Computed values

- tin lead germanide SnPbGe2 (Pmn21), (100) facet, 6.6 Å thick: rev-vdW-DF2 (remark: doubtful: it includes the strain energy of another functional's geometry) surface energy 0.63 J/m²
- ordered Sc0.25Ga0.25Al0.5N (P2/m): PET-OMat-S (machine-learned potential) volume 9.6 Å³ per atom
- AsI6Sb (R3), freestanding sheet, 2L: r2SCAN+rVV10 (remark: doubtful) electron affinity 3.92 eV
- wurtzite AlN (P63mc), (10-10) surface, 10.8 Å film: PBE calculated smallest direct gap 2.786 eV [experiment: bulk AlN (wurtzite, P63mc): band gap 6.1 eV (single crystal, 1.7 K, optical reflectance plus estimated exciton binding energy)]
- Ga2GeMgN4 (I-4), Sc at the Ga position (ScGa) (site 2 of 2), 1/10 substitution: PBEsol lattice constant a 4.510 Å, lattice constant c 9.189 Å, mean distance from the doped site to its 4 nearest neighbours 2.047 Å, change in volume per atom 1.242 %
- Al2As7B2In4Sb (Amm2): r²SCAN mean distance from As to its nearest neighbour 2.235 Å
- Ga8Se7S (P1), neutral Ga vacancy (site 7 of 8), 32-atom cell, from the pure elements: PBE+D3(BJ) defect formation energy 2.29 eV
- BiSbTe3 (C2/m): PET-OMat-S+D3(BJ) (machine-learned potential) volume 32.8 Å³ per atom
- HfZrO4 (P21/m), (010) surface, 5.4 Å film: PBE ionization potential 5.52 eV
- Mg2ZnO3 (P-3m1), (10-10) surface, 10.4 Å film: HSE06 calculated band gap 1.19 eV
- ordered Hf0.5Ti0.5Ge0.5Si1.5 (100) surface (C2), 6.4 Å thick: PBE work function 4.11 eV
- ordered Ga0.25Al0.75P0.25As0.75 (11-20) surface (R3m), 4.0 Å thick: PET-OMAD-S (machine-learned potential) surface energy 0.68 J/m²